AgC6N5H4 (P-1): calculated and measured properties

Volume
- experiment: 11.02 Å³/atom (298 K, diffraction)
- calculated, r2SCAN+rVV10: 10.3 Å³/atom